DFT results

AsInSeZn (space group R3m, #160) / r2SCAN+rVV10 / volume per atom: 25.5 Å³ per atom
Zn3N2 (space group Ia-3) / DFT-HSE06 / calculated min. direct gap: 0.92 eV [observed: Zn3N2 (cubic anti-bixbyite, Ia-3): band gap = 1.2 eV (film, optical transmittance and reflectance)]